Simulation summary

## CdZn3O4 [P3m1], (11-20) surface, 8.4 Å film
r2SCAN+D3(BJ) results
calculated energy gap: 1.30 eV
expt.: CdZn3O4 (alloy, P63mc): band gap 2.46 eV (film, near-band-edge luminescence)